| crystal | space group | system | theory | remark | result | measured |
|---|---|---|---|---|---|---|
| CsNaPbF6 | P312 | - | optB88-vdW | doubtful | directionally averaged hole effective mass (harmonic mean) 6.355 m_e | - |
| LiLa2AuO2Te2 | P-4m2 | on the lattice of LiLa2AuO2Se2 | HSE | - | calculated energy gap 2.22 eV | - |
| Au2LaGeSi | I4mm | - | r²SCAN+SOC | - | enthalpy of formation -0.69 eV atom⁻¹ | - |
| Ga2InY3La3Ge3 | C2 | (001) in-plane biaxial strain of -1.5% | r²SCAN | - | DOS within ~0.4 eV of EF 0.657 states/eV per atom; strain energy Es 5.529 meV per atom; average in-plane stress (tensile positive) -2.343 GPa | - |
| Cu2Ta3 | I4/mmm | - | LDA | - | DOS within ~0.2 eV of EF 0.565 states/eV per atom | - |
| BaCuSn | P-6m2 | - | RPA@r²SCAN | doubtful: it includes the strain energy of another functional's geometry | enthalpy of formation -0.44 eV atom⁻¹ | - |
| SnCaSeO6 | P312 | - | HSE | - | calculated minimum direct band gap 4.419 eV | - |
| MoSeTe | R3m | - | TM | - | directionally averaged hole effective mass (harmonic mean) 1.147 m_e | - |
| Al3Cu2Y | P6/mmm | [0001]–[11-20] shear strain: +1.5% | MACE-MPA-0 (machine-learned potential) | - | strain energy Es 0.887 meV per atom; stress in shear 1.129 GPa | - |
| ZnNiRuSc | Pmmm | - | rSCAN | - | enthalpy of formation -0.39 eV atom⁻¹ | - |
| SnZrHfC | P-6m2 | - | r²SCAN | - | DOS within ~0.2 eV of EF 0.366 states/eV per atom | - |
| ZrTa2Mo | P4/mmm | - | PET-OMat-S (machine-learned potential) | - | C44 27.60 GPa; polycrystalline Poisson's ratio ν (Hill average) 0.382; longitudinal wave velocity of the polycrystalline aggregate 4.081 km s⁻¹; S-wave velocity of the polycrystalline material 1.782 km s⁻¹; Debye temperature derived from elastic moduli 225.5 K | - |
| Cu2InCoSe4 | I-42m | - | OFR2 | - | DOS within ~0.2 eV of EF 0.464 states/eV per atom; spin polarization around the Fermi energy 46.14 %; maximum atom-resolved spin moment 2.057 μ_B | - |
| Li3K2I5 | C2/m | [001]–[010] shear strain: +1.8% | HSE | - | avg. NN distance rNN 2.944 Å; shortest center-to-vertex distance in the Li coordination polyhedron 2.734 Å; maximum distance from Li to its first-shell neighbors 3.127 Å | - |
| RbCsBr2 | P-6m2 | - | AFQMC | - | E_coh 3.079 eV atom⁻¹ | - |
| GaMg2AgO4 | I-42m | [001]–[100] shear strain: +2.25% | HSE | - | wavenumber of the lowest-lying optical phonon at the Brillouin zone centre (negative if imaginary) 90.69 cm⁻¹ | - |
| Zr6GaSi | Pm-3 | on the lattice of Nb6GaSi | HSE | - | DOS within ~0.2 eV of EF 0.953 states/eV per atom | - |
| gold (Au) | - | uniaxially strained by +2% along [110] | WC | - | DOS within ~0.2 eV of EF 0.277 states/eV per atom; mean carrier speed at the Fermi energy 13.75 10⁵ m/s; direction-averaged Drude plasma frequency 9.027 eV; bulk resistivity × MFP, directional mean 8.429 10⁻¹⁶ Ω m²; uniaxial normal stress (compression negative) 2.138 GPa | unstrained Au (Fm-3m): plasma energy = 8.6 eV (Drude fit to optical data) |
| kotulskite (palladium monotelluride) | - | -2.25% strain along [0001], no Poisson relaxation | r²SCAN | - | avg. NN distance rNN 2.793 Å; shortest center-to-vertex distance in the Pd coordination polyhedron 2.793 Å; maximum distance from Pd to its first-shell neighbors 2.803 Å | - |
| Sr2ScRuO6 | Fm-3m | on the lattice of Ba2ScRuO6 | r²SCAN | - | maximum atom-resolved spin moment 1.791 μ_B | unstrained Sr2ScRuO6 (P21/c): ordered moment = 1.97 μB (for Ru, 3 K, neutron powder diffraction) |
| Ge3SeTe2 | Immm | - | r²SCAN | - | enthalpy of formation -0.03 eV atom⁻¹ | - |
| CoNiTa4 | I422 | uniaxially strained by +0.5% along [001] | HSE | - | volume per atom 15.4 Å^3/atom | - |
| boron monosulfide (BS) | P-3m1 | - | LDA | - | volume per atom 13.5 Å^3/atom | - |
| Li2BaCaAs2 | P-3m1 | - | LDA | doubtful | relative permittivity εr (electronic contribution, averaged over directions) 10.07; n_avg (long-wavelength limit, mean over directions) 3.174 | - |